Calculated properties

GeZrO4 (P-4m2)
functional: optB86b-vdW
cell volume per atom: 10.7 Å3/atom
experimental value: GeZrO4 (I41/a): volume = 10.41 Å³/atom (diffraction)

Nb2Ti3N5 (Immm)
functional: PBE
formation energy from the elements: -1.51 eV/atom

ordered InP0.5As0.5 (R3m), +1.2% equibiaxial strain in (11-20)
functional: GFN1-xTB (tight binding)
energy relative to the unstrained structure: 2.136 meV atom⁻¹
average in-plane stress (tensile positive): 1.077 GPa

ordered InSbSe0.5Te2.5 (Cm)
functional: PBE+D3(BJ)
formation energy from the elements: -0.14 eV/atom

Hf3V2Se10 (P-3m1), +3% biaxial strain in the (0001) plane
functional: PBE+D3(BJ)
remark: doubtful
magnetic moment: 0.00 μB/atom

YScAlN3 (Imm2)
functional: PBE
remark: doubtful
m_e*: 0.30 m₀

WVSn2S8 (C2/m)
functional: r2SCAN
N(E) within ~0.4 eV of E_F: 0.460 states/eV per atom

alpha-caesium lead iodide
functional: PBEsol
computed band gap: 1.20 eV

cubic niobium(IV) carbide
functional: SCAN
N(E) within ~0.2 eV of E_F: 0.359 states/eV per atom
mean magnitude of the group velocity on the Fermi surface: 8.334 10⁵ m/s
unscreened plasma energy averaged over polarisation directions: 7.568 eV
direction-averaged resistivity scaling figure of merit (ρ_0λ): 7.259 10⁻¹⁶ Ω m²

W3MoO12 (Pmm2), +1.5% biaxial strain in the (100) plane
functional: PBEsol
computed minimum direct band gap: 0.306 eV

antimony sulfide bromide (Pnma), +2.4% biaxial (100) strain at constant perpendicular cell length
functional: PET-MAD-S 1.6+D3(BJ) (machine-learned potential)
energy relative to the unstrained structure: 5.016 meV atom⁻¹
average in-plane stress (tensile positive): 1.179 GPa

Si2Ni (Fm-3m)
functional: RPBE
computed band gap: 0.00 eV

V2Ir3Cu3 (P-4m2)
functional: PET-OMat-S (machine-learned potential)
remark: without LO-TO splitting
ω_max(Γ): 259 cm-1

boron nitride, two-dimensional (2D) nanosheet
functional: PBE
remark: without LO-TO splitting
ω_max(Γ): 1346 cm-1

tin monotelluride (R-3m)
functional: PBE
remark: doubtful: it includes the strain energy of another functional's geometry
formation energy from the elements: -0.28 eV/atom
experimental value: SnTe (cubic, Fm-3m): formation enthalpy = -61.1 kJ/mol

MoReTe4, two-dimensional (2D) nanosheet
functional: PBEsol
N(E) within ~0.2 eV of E_F: 0.370 states/eV per atom